Formula, Symmetry, Case, Functional, Result, observed
orthorhombic SrInPb, No. 62, -, PBE+D3(BJ), D(E) averaged from about 0.4 eV below to about 0.4 eV above EF 0.405 states/eV per atom, -
hexagonal WSeS (tungsten sulfoselenide), No. 187, -, DFT-PBE, "calculated direct gap Eg,dir 1.530 eV", "WSeS (alloy, P63/mmc): optical gap 1.77 eV (1 layer, micro-photoluminescence peak)"
tetragonal HgBrI, No. 115, -, r2SCAN+D3(BJ), volume 37.1 Å³ per atom, -
tetragonal chromium monoboride, -, -0.5% uniaxial strain along [100], DFT-PBEsol, c-axis length 15.55 Å; theoretical density 6.433 g cm⁻³; ⟨dNN⟩ 1.951 Å; shortest B nearest-neighbour distance 1.765 Å; distance from B to its farthest first-shell neighbor 1.770 Å, "unstrained CrB (MoB type (low-temperature modification), I41/amd): a = 2.94, c = 15.72 Å; unstrained CrB (tetragonal, I41/amd): density 6200 kg/m³"